Au2 Mg1 Zr1 [#225]; r2SCAN; wavelength (dip in reflectance): 410 nm; reflectance (dip in reflectance): 34 %
copper bismuthate (Bi2CuO4) [#108]; r2SCAN+U; mean Bader charge (Bi): 1.80 e; mean Bader charge (Cu): 1.13 e; mean Bader charge (O): -1.18 e
Rb2OsO2Cl4 [I4/mmm]; HSE06; calculated band gap: 3.20 eV
MnSb3(PO4)6 [P1]; r2SCAN+U; field gradient Vzz (Mn): -9.87 ×10²¹ V/m²; field gradient's asymmetry (Mn): 0.13; quadrupole coupling size (Mn): 78.8 MHz; highest NQR line (Mn): 23.6 MHz
C14 CaAl2; r2SCAN; volume: 21.3 Å³/atom [observed: CaAl2 (Fd-3m): volume = 21.49 Å³/atom (diffraction)]
MnCuAu2 [Fm-3m]; r2SCAN; permittivity at 633 nm (ε1): -6.6; permittivity at 633 nm (ε2): 16
C6H8ClNO [#14]; r2SCAN+rVV10 shifted to the HSE06 gap; refractive index at 589 nm (at 6° from a): 1.61; refractive index at 589 nm (nearly perpendicular to the ab plane): 1.84; refractive index at 589 nm (along b): 1.86
Ga3 Hf3 Mo2 [#193]; r2SCAN; mean Bader basin volume (Hf): 16.6 Å³; mean Bader basin volume (Mo): 17.3 Å³; mean Bader basin volume (Ga): 18.5 Å³
Zn4Ta2O9 [P-3c1]; r2SCAN; cohesive energy with spin-orbit coupling: 5.40 eV/atom
CsLiTl2Se2 [Pmc21]; r2SCAN+rVV10; mean Bader basin volume (Cs): 37.9 Å³; mean Bader basin volume (Li): 4.0 Å³; mean Bader basin volume (Tl): 32.7 Å³; mean Bader basin volume (Se): 40.8 Å³
CaAu4Al3 [P4/mmm]; r2SCAN; mean Bader charge (Ca): 1.45 e; mean Bader charge (Au): -1.43 e; mean Bader charge (Al): 1.43 e
ordered NaI0.5Cl0.5 [#166]; HSE06; calculated band gap: 4.26 eV